{"formula": "BN (boron nitride)", "case": "N-site C (CN) in a sheet, C doping level: 25%", "xc": "GGA-PBEsol", "theoretical largest gap near E_F [eV]": 3.097, "theoretical E_gap (HOMO-LUMO) [eV]": 0.190}
{"formula": "ZrO2", "case": "(001) film, about 14 Å thick", "xc": "HSE06@PBE", "electron affinity [eV]": 2.10}
{"formula": "AsSbCl₃I₃", "case": "2D form", "xc": "revPBE", "remark": "doubtful", "E_vac − E_VBM [eV]": 6.76}
{"formula": "cesium lithium gold sulfide CsLiAu₂S₂", "sg": "C2/m, #12", "xc": "GGA-PBE", "conduction-band effective mass [m_e]": 0.39}
{"formula": "SnSTe", "sg": "P3m1, #156", "case": "2D form, 3-layer", "xc": "PBEsol+D3", "D(E) averaged from about 0.2 eV below to about 0.2 eV above E_F [states/eV per atom]": 0.331}
{"formula": "ScInSi₂O₇", "sg": "C2, #5", "xc": "WC", "mean atomic volume [A^3/atom]": 11.8}
{"formula": "Ba2CaWO6", "sg": "I4/m", "case": "neutral Ba vacancy, 40-atom cell", "xc": "GGA-PBEsol", "average displacement of first-nearest-neighbor atoms away from the defect site [Å]": 0.140, "largest atomic shift in the host crystal [Å]": 0.273}
{"formula": "InGaS3", "sg": "R32", "case": "neutral Ga-on-In antisite, 30-atom cell", "xc": "HSE06@PBE", "theoretical largest gap near E_F [eV]": 0.916, "experimental value": "undoped InGaS3 (P61): band gap = 2.73 eV (imaging spectroscopic ellipsometry)"}
{"formula": "B₂PN", "sg": "P-4m2, #115", "xc": "PW91", "remark": "doubtful: it includes the strain energy of another functional's geometry", "ΔE_mix vs. F-43m BN and F-43m BP [meV per atom]": 519.1}
{"formula": "Ta₂O₅ (tantalum(V) oxide)", "case": "(010) surface slab, ~13 Å thick, outermost O replaced by Se", "xc": "WC", "D(E) averaged from about 0.2 eV below to about 0.2 eV above E_F [states/eV per atom]": 0.384}
{"formula": "GeSb₂Se₂Te₂", "sg": "R3m, #160", "xc": "MACE-MPA-0 (machine-learned potential)", "remark": "doubtful: it includes the strain energy of another functional's geometry", "ΔH_f [eV/atom]": -0.19}
{"formula": "LaNiSi", "sg": "I41md", "xc": "DFT-LDA", "lattice parameter a [Å]": 4.113, "c [Å]": 13.63, "experimental value": "a = 4.178, c = 14.066 Å (powder XRD)"}